CH3BrClF in Pnma
functional: r²SCAN+D3(BJ)
direction-averaged hole mass mh (harmonic mean): 1.749 m_0

calcium zinc oxide Ca4ZnO5 in I4
functional: r2SCAN meta-GGA
remark: doubtful
direction-averaged hole mass mh (harmonic mean): 2.457 m_0

C5H6N4O in P21
functional: r²SCAN+D3(BJ)
remark: doubtful
direction-averaged hole mass mh (harmonic mean): 7.537 m_0

TiSOCl6 in P-1, -3% biaxial (001) strain at constant perpendicular cell length
functional: rev-vdW-DF2
direction-averaged hole mass mh (harmonic mean): 2.340 m_0
strain-induced change in total energy: 4.983 meV per atom
average of the two in-plane principal stresses (tension taken as positive): -0.941 GPa

C4H4O2 in P-1, at 4 GPa
functional: DFT-LDA
direction-averaged hole mass mh (harmonic mean): 2.390 m_0

Ge2ZrSnO6 in P4/mmm
functional: DFT (PBEsol)
remark: doubtful
direction-averaged hole mass mh (harmonic mean): 1.628 m_0

Mg2TiSiN4 in Pmc21
functional: vdW-DF-cx
remark: doubtful
direction-averaged hole mass mh (harmonic mean): 1.216 m_0

rubidium potassium gold antimonide Rb3K2AuSb2 in R-3m
functional: r2SCAN meta-GGA
direction-averaged hole mass mh (harmonic mean): 0.938 m_0

C14H6Mn2O6 in P-1, under an applied pressure of 1.5 GPa
functional: LDA+U
remark: doubtful
direction-averaged hole mass mh (harmonic mean): 7.138 m_0

delta-GaSe in P63mc, +1.5% shear strain between [1-100] and [11-20]
functional: GLLB-SC
direction-averaged hole mass mh (harmonic mean): 0.323 m_0
experiment: GaSe (P63mc): hole mass 1.33 m_e (film, 2 layers, in the basal plane, room-temperature ARPES)

β-Li3TaO4 in C2/c, -2% uniaxial strain along [100]
functional: DFT (PBEsol)
remark: doubtful
direction-averaged hole mass mh (harmonic mean): 1.817 m_0

potassium aluminum sulfide KAlS2 in C2
functional: SCAN
remark: doubtful
direction-averaged hole mass mh (harmonic mean): 2.522 m_0

Hf4ZrSSe9 in P3m1
functional: r²SCAN+D3(BJ)
direction-averaged hole mass mh (harmonic mean): 0.291 m_0

Sn2BO3Br in P321
functional: r2SCAN meta-GGA
direction-averaged hole mass mh (harmonic mean): 1.010 m_0
Voigt–Reuss–Hill shear modulus: 16.89 GPa
aggregate Young's modulus Y (VRH): 44.11 GPa
C11: 83.03 GPa
C12: 50.94 GPa

MgGeO3 in P21/m
functional: LMBJ
remark: doubtful
direction-averaged hole mass mh (harmonic mean): 4.275 m_0

C18H12P4 in P-1
functional: r²SCAN+D3(BJ)
remark: doubtful
direction-averaged hole mass mh (harmonic mean): 2.716 m_0

InSiGe2C3N in Pm
functional: DFT-LDA
direction-averaged hole mass mh (harmonic mean): 0.551 m_0

Cs2SrTe2O8 in R-3m
functional: r2SCAN meta-GGA
remark: doubtful
direction-averaged hole mass mh (harmonic mean): 8.586 m_0

bismuth tungsten oxide Bi2WO6 in C2/m, -3% uniaxial deformation along [010]
functional: r2SCAN meta-GGA
direction-averaged hole mass mh (harmonic mean): 2.142 m_0
uniaxial stress (tension positive): -9.044 GPa

C4Se6 in P21/c, under an applied pressure of 1 GPa
functional: SG4
remark: doubtful
direction-averaged hole mass mh (harmonic mean): 1.809 m_0

sodium sulfide NaS in Cmce
functional: vdW-DF-cx
direction-averaged hole mass mh (harmonic mean): 1.540 m_0

ScAl3P4S12Se4 in P1
functional: DFT (PBEsol)
direction-averaged hole mass mh (harmonic mean): 1.573 m_0
median optical transition energy: 5.263 eV

C18H14O2Se2 in P-1, (001) plane strained biaxially by +3%
functional: r²SCAN+D3(BJ)
remark: doubtful
direction-averaged hole mass mh (harmonic mean): 1.147 m_0

IBr3 in P-1, under an applied pressure of 4 GPa
functional: r²SCAN+D3(BJ)
direction-averaged hole mass mh (harmonic mean): 1.679 m_0

hexagonal Ge2Bi2Te5, (0001) plane strained biaxially by -0.8%
functional: DFT (PBEsol)
direction-averaged hole mass mh (harmonic mean): 0.143 m_0

Cd2Zn4S5Te in P3
functional: r2SCAN meta-GGA
direction-averaged hole mass mh (harmonic mean): 0.418 m_0

aluminum gallium vanadium oxide AlGaV2O8 in Cm, in the AlGaNb2O8 lattice
functional: DFT (PBEsol)
remark: doubtful: two programs disagree under PBEsol
direction-averaged hole mass mh (harmonic mean): 3.042 m_0

Ag3TaS3Te in R3m
functional: TASK
direction-averaged hole mass mh (harmonic mean): 0.659 m_0

Sc2GaF9 in P-3m1, -1.2% uniaxial strain along [0001]
functional: BEEF-vdW
remark: doubtful
direction-averaged hole mass mh (harmonic mean): 3.345 m_0

rubidium sodium tantalum oxide RbNaTa2O6 in Amm2
functional: r²SCAN+rVV10
remark: doubtful
direction-averaged hole mass mh (harmonic mean): 1.508 m_0

BaO in Pm-3m, on the lattice of SrO
functional: WC
direction-averaged hole mass mh (harmonic mean): 0.812 m_0

lithium cadmium telluride Li2CdTe2 in P21/m, under an applied pressure of 1 GPa
functional: r2SCAN meta-GGA
remark: doubtful
direction-averaged hole mass mh (harmonic mean): 0.445 m_0